First-principles data

Crystal & Space group & experiment & Functional & Result \\
\hline
KO$_2$Sb & C2/c & - & r²SCAN & density 4.27 g/cc; energy relative to competing phases -38 meV/atom; cohesive energy of the solid 3.90 eV per atom \\
Ce$_2$MnN$_3$ & Immm & formation enthalpy = -928 kJ/mol (oxide-melt drop solution calorimetry) & r2SCAN+rVV10 & formation energy -1.55 eV per atom \\
Ag$_3$Al$_2$BO$_{12}$Si$_3$ & C2 & - & HSE06 & calculated energy gap 4.14 eV \\
Li$_2$NiO$_3$ & Fddd & - & r2SCAN+U & total magnetic moment per atom 0.00 Bohr magnetons per atom \\
SnGe2I6 & Fdd2 & - & r2SCAN+rVV10 & rigidity modulus 9 GPa; modulus of elasticity in tension 22 GPa \\
B$_8$Ga$_2$In$_2$Ti$_7$ & P$\bar{3}$m1 & - & r²SCAN & calculated energy gap 0.00 eV \\
Ir$_3$Mn$_2$Ru & P4/mmm & - & r²SCAN & formation energy -0.31 eV per atom \\
Ni2RuPt4Ag2 & P-3m1 & - & r²SCAN & formation energy -0.02 eV per atom \\
W2Pb & I4/mmm & - & r²SCAN & formation energy 0.38 eV per atom \\
Cd$_8$Hg$_2$LiMoS$_{12}$ & P1 & - & r2SCAN+rVV10 & density 5.07 g/cc; energy relative to competing phases 137 meV/atom; cohesive energy of the solid 3.00 eV per atom \\
CsO$_2$Sc & R$\bar{3}$m & - & r2SCAN+rVV10 & density 5.46 g/cc; energy relative to competing phases 80 meV/atom; cohesive energy of the solid 5.56 eV per atom \\
Ag$_8$Cd$_3$MnS$_4$Sn$_4$Te$_{12}$ & Pm & - & r2SCAN+rVV10 & density 5.77 g/cc; energy relative to competing phases 68 meV/atom; cohesive energy of the solid 3.05 eV per atom \\
Ba$_2$Pt & P$\bar{3}$m1 & - & r2SCAN+rVV10, for its lowest face & surface formation energy per unit area 0.27 J/m²; Φ 2.62 eV \\
Ba$_6$CuPd & P$\bar{3}$1c & - & r²SCAN & bulk elastic modulus 12 GPa \\
HgBe2Se3 & C2221 & - & r2SCAN+rVV10 & density 6.16 g/cc; energy relative to competing phases 62 meV/atom; cohesive energy of the solid 3.41 eV per atom \\
tetragonal Co$_{2}$CeP$_{2}$ & I4/mmm & - & r²SCAN & mean atomic volume 14.3 Å³/atom \\